orthorhombic BiTaO4
functional: MS2
formation energy: -2.24 eV atom⁻¹

pyrite-type ZnS2
functional: AM05
volume: 17.1 A^3/atom

IrSb3 (space group Im-3)
functional: HSEsol
volume: 24.4 A^3/atom
measured: volume = 24.73 Å³/atom (diffraction)

CsCuS6 (space group P-1)
functional: PBE
calculated Eg: 1.17 eV
measured: band gap = 2.2 eV

α-Cd3As2 (space group I4_1/acd)
functional: PBE0
volume: 26.1 A^3/atom
measured: volume = 25.36 Å³/atom (100 K, diffraction)

wurtzite-stannite Li2CdGeS4
functional: r²SCANh
calculated smallest direct gap: 3.49 eV
measured: band gap = 3.15 eV

transjordanite (Ni2P)
functional: B3LYP
a: 5.897 Å
c-axis length: 3.373 Å
measured: a = 5.85, c = 3.37 Å (Fe2P type)

NaInO2 (space group R-3m)
functional: r²SCAN0
a: 3.216 Å
c-axis length: 16.205 Å
measured: a = 3.235 Å (rhombohedral delafossite, hexagonal setting)